TiPtSe4 (space group P2/m, No. 10) by rev-vdW-DF2 → heat of formation -0.68 eV per atom
hcp elemental silver (space group P6_3/mmc, No. 194) by rev-vdW-DF2 → cell volume per atom 17.3 Å³/atom; vs observed: volume = 17.81 Å³/atom (diffraction)
CaSrSn2O6 (space group P4/mmm), at 3 GPa by DFT (PBEsol) → cell volume per atom 12.9 Å³/atom
beryllium (space group P6_3/mmc, No. 194) by rev-vdW-DF2 → calculated band gap Eg 0.00 eV; vs observed: band gap = 0 eV (a metal, no gap)
copper monosulfide (space group P4_2/mmc, No. 131), uniaxial strain ∥ [110]: +1% by DFT (PBE) → average Poisson strain -0.471 %
In2Al3N5 (space group R3m, No. 160) by mBJ → calculated direct gap Eg,dir 1.813 eV
Y2AlN3 (space group C2/m, No. 12) by PET-OMat-S (machine-learned potential) → cell volume per atom 13.1 Å³/atom
Mg2AsI (space group P3m1) by GW (G0W0@PBE) → calculated band gap Eg 2.52 eV
Ta3VC2 (space group P63/mmc) by MACE-MPA-0 (machine-learned potential) → lowest ω_opt(Γ) (< 0 if imaginary) 26.37 cm⁻¹
PtPdNi2Si4 (space group Pm, No. 6), uniaxial strain ∥ [010]: +1.5% by DFT (PBEsol) → DOS near EF (about ±0.2 eV) 0.234 states/eV per atom, strain-induced change in total energy 1.055 meV/atom, tension-positive uniaxial stress 1.867 GPa
NaCrSe2 (space group R-3m, No. 166) by PBEsol+U → conduction-band effective mass 0.33 m0
LiZn2InSe4 (space group I-42m, No. 121), under 0.5 GPa pressure by DFT (PBE) → a 5.816 Å, unit-cell parameter c 11.73 Å, density ρ 4.759 g/cm^3, average distance from each atom to its closest neighbor 2.507 Å, ⟨d⟩ from the Li site to its 4 NNs 2.511 Å
FePtNi (space group P3m1, No. 156), +2% isotropic strain within the (0001) plane by EAM (force field) → cell volume per atom 12.4 Å³/atom
Ga2AlAs3 (space group I-4m2, No. 119), ε_biax = +3% in the (001) plane, all other strains zero by PET-MAD-S 1.6 (machine-learned potential) → strain-induced change in total energy 18.23 meV/atom, mean in-plane stress σ∥ (positive = tensile) 4.027 GPa
InAgOTe (space group P3m1, No. 156) by r²SCAN+D3(BJ)-ATM → DOS near EF (about ±0.2 eV) 0.411 states/eV per atom, mean carrier speed at the Fermi energy 4.493 10⁵ m/s
RuCu2 (space group Fm-3m) by DFT (PBEsol) (remark: doubtful) → DOS near EF (about ±0.2 eV) 0.651 states/eV per atom, spin polarisation of the electronic states near the Fermi level -34.71 %
Ta3NbAs3P (space group C2, No. 5), +1.6% isotropic strain within the (001) plane by PET-MAD-S 1.6+D3(BJ) (machine-learned potential) → cell volume per atom 17.1 Å³/atom
Eu2Sc2O5 (space group Ima2, No. 46) by PBE+U → cell volume per atom 15.2 Å³/atom
MoIr (space group P-6m2) by DFT-LDA → heat of formation -0.22 eV per atom
BaCdAsF (space group P4/nmm, No. 129) by r2SCAN meta-GGA → cell volume per atom 23.5 Å³/atom
Ni7AuIn4 (space group P-6m2, No. 187) by MACE-MPA-0 (machine-learned potential) → C11 125.3 GPa, C12 225.5 GPa, C13 50.91 GPa, C33 237.8 GPa, C44 10.81 GPa
ScBCO, atomically thin sheet, in the GaBCO lattice by DFT (PBEsol) (remark: doubtful) → ionization potential (IP) 4.96 eV
Ta2NbGe3Si3 (space group C2, No. 5), uniaxial strain ∥ [100]: +1% by DFT (PBEsol) → DOS near EF (about ±0.2 eV) 0.366 states/eV per atom, strain-induced change in total energy 1.335 meV/atom, tension-positive uniaxial stress 2.983 GPa
SrPbZr2O6 (space group Pmm2, No. 25) by DFT (PBE) → calculated direct gap Eg,dir 3.552 eV
VCr2AlO6 (space group R3, No. 146), -1% isotropic strain within the (0001) plane by PW91 (remark: not the ground state) → highest spin magnetic moment among all atomic sites 2.884 μ_B
Ca4As2Se (space group P-6m2, No. 187) by rVV10 (remark: doubtful: it includes the strain energy of another functional's geometry) → heat of formation -1.09 eV per atom
NaLaZr2O6 (space group Amm2, No. 38) by MACE-MPA-0 (machine-learned potential) → lowest ω_opt(Γ) (< 0 if imaginary) -60.98 cm⁻¹
C15 ScIr2 (space group Fd-3m, No. 227) by DFT (PBEsol) → cell volume per atom 16.3 Å³/atom; vs observed: volume = 16.53 Å³/atom (diffraction)
MgSn3O4 (space group Cm), +1.2% uniaxial strain along [001] by SevenNet-l3i5+D3(BJ) (machine-learned potential) (remark: doubtful: it relaxed to a cell whose proportions differ from the given one's by over 8%) → strain-induced change in total energy -0.801 meV/atom, tension-positive uniaxial stress 0.271 GPa
BaCd2P2 (space group P-3m1, No. 164), +1.6% isotropic strain within the (0001) plane by GLLB-SC → calculated direct gap Eg,dir 1.229 eV; vs observed: unstrained BaCd2P2 (P-3m1): band gap = 1.46 eV (powder, photoluminescence)
SnGeO4 (space group Pmn2_1, No. 31), uniaxial strain ∥ [100]: +1.5% by DFT (PBEsol) → a 3.112 Å, b-axis lattice constant 9.185 Å, unit-cell parameter c 4.551 Å, density ρ 6.519 g/cm^3, average distance from each atom to its closest neighbor 1.941 Å, shortest Ge nearest-neighbour distance 1.873 Å
HfZr2Ti2N5 (space group I4/mmm, No. 139) by DFT (PBE) → DOS near EF (about ±0.2 eV) 0.414 states/eV per atom